DFT results

PBEsol gives Ta2Cu2In in I4/mmm a volume of 16.4 Å^3/atom.
MS1 gives YTiPdCu in F-43m a volume of 18.2 Å^3/atom.
PET-OMat-S (machine-learned potential) gives Mo2NiAl3 in R-3m a volume of 14.0 Å^3/atom.
N12 predicts that VNbP2 in Pmc21 has a volume of 13.9 Å^3/atom.
PET-MAD-S 1.6 (machine-learned potential) predicts that WVSiN in Pmm2 has a volume of 12.2 Å^3/atom.
rSCAN gives Rb2AuI in Fm-3m a volume of 39.4 Å^3/atom.
HSE06 predicts that Cs2LiSb in F-43m has a volume of 38.9 Å^3/atom.
r2SCAN+SOC gives CaAg in Cmcm a volume of 26.8 Å^3/atom. Measurements on CaAg (Cmcm) find a volume of 27.05 Å³/atom (diffraction).
HISS+SOC predicts that MgSc2HfN4 in P2/m (+2% [100] uniaxial strain) has a volume of 11.3 Å^3/atom.
HSE06 predicts that Cs2SnCl4IBr in I4mm has a volume of 37.1 Å^3/atom.
HSE06 predicts that W6ZnSi in Pm-3 has a volume of 14.9 Å^3/atom.
PET-OMAD-S+D3(BJ) (machine-learned potential) gives ordered Hf0.75Zr0.25O2 in C2/m a volume of 12.3 Å^3/atom.
CHGNet 0.3.0 (machine-learned potential) predicts that Ba2NI in P63/mmc (under 0.5 GPa) has a volume of 32.1 Å^3/atom.
r2SCANh gives rhombohedral YOF in R-3m a volume of 13.0 Å^3/atom. Experiment gives it a volume of 13.10 Å³/atom (diffraction).
vdW-DF3-opt2 gives CaO3 in Aea2 a volume of 12.0 Å^3/atom.
PBEsol gives Cu3As2O8 in P-1 (remark: not the ground state) a volume of 11.9 Å^3/atom. When Cu3As2O8 (P21/c) is measured, the volume is 11.85 Å³/atom (diffraction).